DFT results

BLYP run on ScF3 (Pm-3m) finished: static dielectric constant = 8.4
DFT (PBE) run on wolframite-type MoMnO4 finished: static dielectric constant = 26.6; vs measured: MoMnO4 (C2/m): static permittivity 8.5 (ceramic, microwave frequency)
PBE0 run on Mo3K2O10 (C2/c) finished: static dielectric constant = 9.9; vs measured: static permittivity 5.6 (ceramic, microwave, sintered at 520 C)
RPBE run on α-ZnLiPO4 finished: static dielectric constant = 6.2
r2SCANh run on rhombohedral B4C finished: static dielectric constant = 8.3; vs measured: static permittivity 10 (rhombohedral)
DFT-LDA run on ZnY2BaO5 (Pnma) finished: static dielectric constant = 19.3; vs measured: static permittivity 15.4 (ceramic, microwave frequency)
DFT (PBE) run on NaCl-type BaS finished: static dielectric constant = 15.3; vs measured: static permittivity 11.3
DFT-LDA run on Ta3Ba4LiO12 (P6_3mc) finished: static dielectric constant = 35.7; vs measured: Ta3Ba4LiO12 (8H): static permittivity 28 (polycrystal, 298 K)
DFT (r2SCAN) run on BiTaO4 (Pnna) finished: static dielectric constant = 57.4; vs measured: BiTaO4 (phase not stated): static permittivity 43.5 (ceramic, microwave frequency)
revPBE+D3 run on CuCaP2O7 (P2_1/c) finished: static dielectric constant = 8.9; vs measured: static permittivity 7.33 (ceramic, at microwave frequency)
hybrid DFT (HSE06) run on W3Eu2O12 (C2/c) finished: static dielectric constant = 11.1
PBE+U run on perovskite RbMnF3 (Pm-3m) finished: static dielectric constant = 9.7; vs measured: static permittivity 9.02 (300 K, from infrared reflection analysis, infrared reflectivity)
r2SCAN+D4 run on åkermanite (MgCa2Si2O7) finished: static dielectric constant = 10.4; vs measured: static permittivity 11.83 (in the basal plane, two-terminal capacitance at 1 MHz)
r2SCAN+D3 run on livingstonite HgSb4S8 finished: static dielectric constant = 98.2; vs measured: static permittivity 27 (livingstonite, in the basal plane, 295 K, at microwave frequency)
HSEsol run on alpha-TeO2 (P4_12_12) finished: static dielectric constant = 20.3; vs measured: static permittivity 23.4 (single crystal, 298 K)
RPBE run on Na2MoO4 (Fd-3m) finished: static dielectric constant = 7.6; vs measured: static permittivity 4.1 (ceramic, microwave, 13.394 GHz)